{"compound": "Sb₂Se₃", "system": "2D sheet", "method": "LDA", "electron affinity [eV]": 4.63}
{"compound": "Hg3SeTe2", "space_group": "I-4m2", "method": "Stillinger-Weber (force field)", "volume [Å³/atom]": 31.8}
{"compound": "SnSi₂O₆", "space_group": "#21", "method": "vdW-DF-cx", "mean electron mass [m_e]": 0.78}
{"compound": "LiV₂O₄ spinel", "system": "biaxial ε∥ = -0.75%, (001) plane", "method": "r2SCAN", "volume [Å³/atom]": 9.8, "experiment": "unstrained LiV2O4 (Fd-3m): volume 10.00 Å³/atom (295 K, diffraction)"}
{"compound": "SrAgSF", "space_group": "#129", "method": "PBEsol", "energy of formation [eV/atom]": -2.07}
{"compound": "Ga₃AlP₃As", "space_group": "#8", "system": "+1.5% [010] uniaxial strain", "method": "PBEsol", "volume [Å³/atom]": 21.0}
{"compound": "W₇Mo", "space_group": "#200", "method": "PBEsol", "density of states within about 0.2 eV of the Fermi level [states/eV per atom]": 0.326}
{"compound": "ZrN", "space_group": "P63/mmc", "method": "LDA", "volume [Å³/atom]": 12.1, "experiment": "ZrN (Fm-3m): volume 11.99 Å³/atom (diffraction)"}
{"compound": "CsCl-type CaTl", "space_group": "Pm-3m", "system": "+1.12% shear strain between [001] and [110]", "method": "r2SCAN", "density of states within about 0.2 eV of the Fermi level [states/eV per atom]": 0.451, "mean Fermi velocity [10⁵ m/s]": 10.01, "energy relative to the unstrained cell [meV/atom]": 0.365, "shear stress [GPa]": 0.363}
{"compound": "GeSi₂O₆", "space_group": "#21", "system": "under 12 GPa pressure", "method": "PBE+D3(BJ)", "volume [Å³/atom]": 13.0}
{"compound": "fcc Co", "method": "PBE", "bulk modulus [GPa]": 215, "experiment": "bulk modulus 187 GPa (fcc)"}
{"compound": "LaScAl2O6", "space_group": "Imm2", "method": "mBJ", "mean electron mass [m_e]": 4.48}